ScGa2Al (#123)
functional: r²SCAN
volume: 16.8 Å³/atom

Tb4YN3 (#166)
functional: r²SCAN
volume: 19.6 Å³/atom

CuTiO3 (copper titanate) (#44)
functional: r2SCAN+U
volume: 10.1 Å³/atom

alpha-silver antimony sulfide (#15)
functional: r2SCAN+rVV10
volume: 23.2 Å³/atom
lab value: volume 23.17 Å³/atom (diffraction)

Mg3HgSe4 (P-43m)
functional: r2SCAN+rVV10
volume: 26.7 Å³/atom

Mn2Ti3GeO12 (#65)
functional: r2SCAN+U
volume: 9.9 Å³/atom

Ti8NbGa2SbH3 (#123)
functional: r²SCAN
volume: 13.6 Å³/atom

LaAgTi2O6 (#65)
functional: r2SCANh
volume: 11.6 Å³/atom

TlAlSe2 (I4/mcm)
functional: r2SCAN+rVV10
volume: 25.9 Å³/atom

RbGeI3 (rubidium germanium iodide) (#33)
functional: r2SCAN+rVV10
volume: 40.6 Å³/atom
lab value: RbGeI3 (Pm-3m): volume 43.07 Å³/atom (diffraction)

BeGeB2N4 (I-42m)
functional: r²SCAN
volume: 7.4 Å³/atom

Zr7N6Cl2 (#164)
functional: r²SCAN
volume: 14.0 Å³/atom